First-principles data

tetragonal BePb4SSe4 in I4/m, tetragonal
functional: PBEsol
harmonic mean of the directional hole effective masses: 0.290 m_0

orthorhombic NbW2Pt2Al4 in C222, orthorhombic, under 2 GPa
functional: HSE06
average volume per atom: 15.3 Å^3/atom

trigonal Ni4Cu5Sn3 in P3m1, trigonal
functional: HSE06
average volume per atom: 13.5 Å^3/atom

rhombohedral MnIr3O8 in R-3m, rhombohedral
functional: r2SCAN+rVV10
remark: doubtful: it includes the strain energy of another functional's geometry
E_form: -0.97 eV/atom

monoclinic Mo5Ni2 in C2/m, monoclinic, under 9 GPa
functional: r2SCAN
longest Mo bond length in the first coordination shell: 2.937 Å
volumetric change: -3.339 %

orthorhombic Ag2CdSnSe4 in Aem2, orthorhombic
functional: PET-OMat-S (machine-learned potential)
modulus of rigidity (Hill average): 11.78 GPa
E_Hill: 32.20 GPa
largest normal-mode wavenumber at the simulation cell's Brillouin-zone center: 217.2 cm-1
energy relative to the ordered I-42m structure: 57.71 meV/atom
Poisson's ratio from the Hill-averaged bulk and shear moduli: 0.367
v_L (polycrystal): 3.221 km/s

rhombohedral magnesium sulfide (MgS) in R3m, rhombohedral
functional: r2SCAN+rVV10
average volume per atom: 22.5 Å^3/atom
expt.: MgS (Fm-3m): volume = 17.61 Å³/atom (diffraction)

monoclinic Si2H2Cl4 in P21/c, monoclinic, uniaxial strain ε = +1.5% along [001]
functional: HSE06
remark: doubtful
harmonic mean of the directional hole effective masses: 7.580 m_0

tetragonal GaAl4As5 in I-4m2, tetragonal, uniaxial strain ε = -1% along [110]
functional: B3PW91
calculated E_g^dir: 2.575 eV

rhombohedral TaMoNiAl9 in R3, rhombohedral, under 5 GPa
functional: r2SCAN
average volume per atom: 14.5 Å^3/atom

trigonal HfTiVS6 in P312, trigonal
functional: vdW-DF-C09
density of electronic states g(E) within roughly 0.2 eV on either side of the Fermi level: 0.507 states/eV per atom
degree of spin polarisation around E_F: 75.85 %
max. atomic spin moment m_s: 0.945 Bohr magnetons

orthorhombic Y3Pd3CdPb2 in Amm2, orthorhombic, cell parameters taken from Y3Pd3Zn2Cd
functional: r2SCAN
density of electronic states g(E) within roughly 0.2 eV on either side of the Fermi level: 0.600 states/eV per atom

rhombohedral La4Sn3 in R-3, rhombohedral
functional: r2SCAN+SOC
density of electronic states g(E) within roughly 0.4 eV on either side of the Fermi level: 0.543 states/eV per atom

monoclinic Mg2Hg2Zn3S7 in Cm, monoclinic
functional: r2SCAN
harmonic mean of the directional hole effective masses: 0.492 m_0

orthorhombic CH3PbNO in Pnma, orthorhombic
functional: r2SCAN+D3(BJ)
E_form: 0.01 eV/atom

monoclinic Li2CdSiS3Te in Cm, monoclinic
functional: r2SCAN
average volume per atom: 22.7 Å^3/atom

orthorhombic Rh2Co3PtAl2 in Pmmm, orthorhombic
functional: PBEsol
E_form: -0.36 eV/atom

Ir3Co in C2/m, spins parallel
functional: vdW-DF2
remark: doubtful
average volume per atom: 14.9 Å^3/atom

hexagonal cobalt carbodiimide (CoCN2) in P63/mmc, hexagonal
functional: HSE06
E_form: 0.28 eV/atom

rhombohedral Ta5C3Sb2 in R-3m, rhombohedral
functional: r2SCAN
average volume per atom: 14.8 Å^3/atom

hexagonal Sr2Zn2GeSn in P-6m2, hexagonal
functional: r2SCAN
E_form: -0.61 eV/atom

hexagonal ZrPo in P63/mmc, hexagonal, uniaxial strain ε = +0.5% along [1-100]
functional: PET-MAD-S 1.6 (machine-learned potential)
average volume per atom: 25.9 Å^3/atom
expt.: unstrained ZrPo (P63/mmc): volume = 24.30 Å³/atom (diffraction)

cubic V3NiN in Pm-3m, cubic
functional: BEEF-vdW
remark: without LO-TO splitting
highest phonon wavenumber at q = 0 (without LO–TO splitting): 761 cm-1

Hf8Zn in I4/mmm
functional: r2SCAN
density of electronic states g(E) within roughly 0.2 eV on either side of the Fermi level: 0.873 states/eV per atom